We ran PET-OMat-S (machine-learned potential) on Al3GaSb2Bi2 (space group Fmm2) and found that its lowest optical phonon at the zone centre (negative if imaginary) is 51.16 cm⁻¹.
When Ag3TiF7 (space group Cm) is calculated with HSE, the energy of formation is -2.23 eV/atom.
When Sr2IrRuFe2Si4 (space group C222) is calculated with HSE (remark: doubtful), the energy of formation is -0.49 eV/atom.
We ran G0W0+BSE on CsRbHCl (space group R3m) ((0001)-plane biaxial strain: +1.6%, cell clamped out of plane) and found that its binding energy of the lowest direct exciton is 1.272 eV, its energy of the lowest bright exciton is 4.450 eV and its refractive index at 589 nm with excitons is 1.704.
We ran GGA-PBEsol on Na2YSbO4 (space group P2/m) and found that its transverse speed of sound in a polycrystal is 3.148 km/s and its elastic Debye temperature is 433.4 K.
We ran r²SCAN+D4 on La2Ag2O5 (space group C2/m) ((100)-plane biaxial strain: -4.5%, cell clamped out of plane) and found that its calculated band gap is 0.00 eV.
We ran r²SCAN+rVV10 on CsKPdICl3 (space group Pm) (remark: doubtful: it includes the strain energy of another functional's geometry) and found that its energy of mixing from CsKPdCl4 and CsKPdI4 in the Pmmm structure is -0.144 meV/atom.
We ran RS-DDH on cristobalite-type PNO (space group I2_12_12_1) (uniaxially strained by +1.6% along [100]) and found that its calculated smallest direct gap is 8.684 eV.
We ran DFT-LDA on FePtNi (space group I4mm) and found that its density of states within about 0.2 eV of the Fermi level is 0.946 states/eV per atom, its mean Fermi velocity is 3.516 10⁵ m/s, its spin polarisation near the Fermi level is -27.51 % and its largest spin moment on one atom is 2.586 μB.
When ordered In0.5Al0.5P (space group P-4m2) (under biaxial strain of -1.5% in the (100) plane) is calculated with PET-MAD-S 1.6 (machine-learned potential), the volume is 22.5 Å³/atom.
We ran GGA-PBEsol on SbAlPAs (space group Cc) (at the lattice parameters of TlAlPAs) and found that its lowest optical phonon at the zone centre (negative if imaginary) is -25.03 cm⁻¹.
We ran r²SCAN on ZrNbAlC (space group P-3m1) and found that its phonon-limited resistivity at 300 K is 38.8 μΩ cm.
We ran OFR2 on SrZn2AlSi (space group I4mm) and found that its density of states within about 0.2 eV of the Fermi level is 0.235 states/eV per atom.
When LiZn2GaSe4 (space group I-42m) is calculated with vdW-DF2, the energy of formation is -0.86 eV/atom.
When Al6P2AsSb3 (space group P3m1) (+3% biaxial strain in the (11-20) plane, other dimensions held) is calculated with PET-OMAD-S (machine-learned potential), the lowest optical phonon at the zone centre (negative if imaginary) is 36.27 cm⁻¹.
We ran RS-DDH on rubidium hydride (space group P6_3/mmc) (at the lattice parameters of CsH) and found that its calculated band gap is 5.39 eV. Experimentally, unstrained RbH (Fm-3m) has an optical gap of 4.91 eV (at an unstated temperature, by optical transmission).
We ran GGA-PBEsol on Au5Ge (space group C2/m) and found that its bulk modulus is 150 GPa.
We ran HSE on LiTaOsPb (space group F-43m) and found that its calculated smallest direct gap is 1.986 eV.
When GaAlB2N4 (space group R3m) (under biaxial strain of -1% in the (0001) plane) is calculated with r²SCAN (remark: without LO-TO splitting), the top optical phonon is 1168 cm-1.
We ran SevenNet-0 (machine-learned potential) on BaAgSn (space group P-6m2) (remark: doubtful: it relaxed to a cell whose proportions differ from the given one's by over 8%; without LO-TO splitting) and found that its top optical phonon is 124 cm-1.
We ran HSE on LaNi (space group Cmcm) and found that its calculated band gap is 0.00 eV. Experiment gives it a band gap of 0 eV (a metal, no gap).
We ran r²SCAN on NaAgS (space group P4/nmm) and found that its volume is 19.6 Å³/atom.
We ran HSE on CsH2P (space group Amm2) and found that its calculated band gap is 2.65 eV.
When YAlF6 (space group Fm-3m) (under biaxial strain of +1.5% in the (001) plane) is calculated with r²SCAN, the density is 2.958 g/cm³, the mean distance to the nearest neighbour is 1.860 Å, the shortest distance from Al to its first shell of neighbours is 1.798 Å, the longest distance from Al to its first shell of neighbours is 1.830 Å and the strain normal to the (001) plane is -0.272 %.